Simulation summary

yttrium sulfide (space group No. 62) | r2SCAN+rVV10 | calculated minimum vertical gap between the valence and conduction bands: 1.10 eV [measured: Y2S3 (monoclinic, P21/m): band gap 2.58 eV]
Ga2Ge2S7 (space group Imm2) | HSE06 hybrid DFT | calculated minimum vertical gap between the valence and conduction bands: 2.39 eV | calculated E_gap with SO coupling: 2.36 eV
ordered Hg0.75Cd0.25Br2 (space group No. 166) | HSE06 hybrid DFT | calculated minimum vertical gap between the valence and conduction bands: 2.83 eV
GaCuSi2As4 (space group No. 7) | HSE06 hybrid DFT | calculated minimum vertical gap between the valence and conduction bands: 1.28 eV | crystal density: 4.79 g cm⁻³ | E_hull (compound itself excluded from the hull): 9 meV per atom
fergusonite yttrium niobate | HSEsol | calculated minimum vertical gap between the valence and conduction bands: 5.38 eV | calculated E_gap with SO coupling: 5.17 eV | crystal density: 5.72 g cm⁻³ | E_hull (compound itself excluded from the hull): -109 meV per atom [measured: band gap 4.1 eV (powder, absorption edge and luminescence excitation), optical gap 4.4 eV (at an unstated temperature, from Tauc plots of transmittance, on a single crystal), density 5.52 g/cm³]
Pt2TiO6 (space group P42/mnm) | HSE06 hybrid DFT | calculated minimum vertical gap between the valence and conduction bands: 2.36 eV | crystal density: 9.30 g cm⁻³ | E_hull (compound itself excluded from the hull): 5 meV per atom
Bi12SiO20 (space group I-4) | HSE06 hybrid DFT | calculated minimum vertical gap between the valence and conduction bands: 3.54 eV | crystal density: 8.78 g cm⁻³ [measured: Bi12SiO20 (sillenite, I23): density 9.2 g/cm³]
GeAs2Se4 (space group R-3m) | HSE06 hybrid DFT | calculated minimum vertical gap between the valence and conduction bands: 0.85 eV
CuCrP2S6 (space group P21/c) | HSE06 hybrid DFT | calculated minimum vertical gap between the valence and conduction bands: 2.32 eV
Sn3GeSe4 (space group Pm) | HSE06 hybrid DFT | calculated minimum vertical gap between the valence and conduction bands: 1.43 eV
HgSiSe3 (space group No. 20) | r2SCAN meta-GGA | calculated minimum vertical gap between the valence and conduction bands: 1.54 eV
SnGaLaSrO6 (space group No. 4) | HSE06 hybrid DFT | calculated minimum vertical gap between the valence and conduction bands: 4.43 eV